## In3GaSe4 (P3m1), -1% uniaxial strain along [11-20]
PBE+D3(BJ) results
unit cell dimension a: 3.952 angstrom
c: 16.59 angstrom
density: 5.437 g/cm³
average distance from each atom to its closest neighbor: 2.607 angstrom
minimum first-shell coordination distance d_min of Ga: 2.530 angstrom
longest center-to-vertex distance in the Ga coordination polyhedron: 2.618 angstrom

## GaInO3 (#8), uniaxial strain ∥ [010]: -2%
GGA-PBEsol results
unit cell dimension a: 12.28 angstrom
b-axis length: 3.113 angstrom
c: 6.447 angstrom
density: 6.521 g/cm³
average distance from each atom to its closest neighbor: 1.948 angstrom
minimum first-shell coordination distance d_min of Ga: 1.860 angstrom

## NiSi3P4 (#121)
GGA-PBEsol results
unit cell dimension a: 5.163 angstrom
c: 10.35 angstrom
density: 3.211 g/cm³
average distance from each atom to its closest neighbor: 2.191 angstrom
expt.: a = 5.155, c = 10.345 Å (tetragonal famatinite type, 300 K, powder XRD)

## Ga3N2P (#156), -2% biaxial strain parallel to (0001)
GGA-PBEsol results
unit cell dimension a: 3.318 angstrom
c: 17.05 angstrom
density: 5.477 g/cm³
average distance from each atom to its closest neighbor: 2.025 angstrom
minimum first-shell coordination distance d_min of N: 1.941 angstrom
longest center-to-vertex distance in the N coordination polyhedron: 2.006 angstrom

## Al4Ga2N3Sb3 (#156), external pressure of 1.5 GPa
r2SCAN+rVV10 results
unit cell dimension a: 3.108 angstrom
c: 24.61 angstrom
density: 5.282 g/cm³
average distance from each atom to its closest neighbor: 2.197 angstrom
minimum first-shell coordination distance d_min of N: 1.864 angstrom
longest center-to-vertex distance in the N coordination polyhedron: 2.076 angstrom

## SnTiCa2O6 (#38)
GGA-PBE results
unit cell dimension a: 3.772 angstrom
b-axis length: 7.631 angstrom
c: 9.691 angstrom
density: 4.080 g/cm³
average distance from each atom to its closest neighbor: 2.005 angstrom

## BiNi2Y2Sb (#160), -3% biaxial strain parallel to (0001)
GGA-PBEsol results
unit cell dimension a: 4.341 angstrom
c: 22.51 angstrom
density: 8.490 g/cm³
average distance from each atom to its closest neighbor: 2.676 angstrom
minimum first-shell coordination distance d_min of Y: 2.678 angstrom
longest center-to-vertex distance in the Y coordination polyhedron: 3.131 angstrom

## Al3Ga4As7 (#8), +2.4% biaxial strain parallel to (100)
DFT-LDA results
unit cell dimension a: 13.05 angstrom
b-axis length: 4.086 angstrom
c: 12.23 angstrom
density: 4.530 g/cm³
average distance from each atom to its closest neighbor: 2.446 angstrom
minimum first-shell coordination distance d_min of As: 2.444 angstrom

## GeSiO4 (C2221)
GGA-PBE results
unit cell dimension a: 7.181 angstrom
b-axis length: 7.189 angstrom
c: 7.114 angstrom
density: 2.979 g/cm³
minimum first-shell coordination distance d_min of Si: 1.635 angstrom
longest center-to-vertex distance in the Si coordination polyhedron: 1.637 angstrom

## MoWSeTe3 (#156), -1.2% biaxial strain parallel to (0001)
rev-vdW-DF2 results
unit cell dimension a: 3.445 angstrom
c: 13.91 angstrom
density: 8.610 g/cm³
average distance from each atom to its closest neighbor: 2.672 angstrom
minimum first-shell coordination distance d_min of Mo: 2.559 angstrom
longest center-to-vertex distance in the Mo coordination polyhedron: 2.732 angstrom

## Fe2BiAlO6 (#146), uniaxial strain ∥ [0001]: -0.75%
GGA-PBEsol results
unit cell dimension a: 5.208 angstrom
c: 13.75 angstrom
density: 6.840 g/cm³
average distance from each atom to its closest neighbor: 1.965 angstrom
minimum first-shell coordination distance d_min of O: 1.910 angstrom
longest center-to-vertex distance in the O coordination polyhedron: 2.123 angstrom

## AlIn6P3Sb4 (#8), external pressure of 0.5 GPa
GGA-PBEsol results
unit cell dimension a: 7.553 angstrom
b-axis length: 4.361 angstrom
c: 25.15 angstrom
density: 5.221 g/cm³
average distance from each atom to its closest neighbor: 2.619 angstrom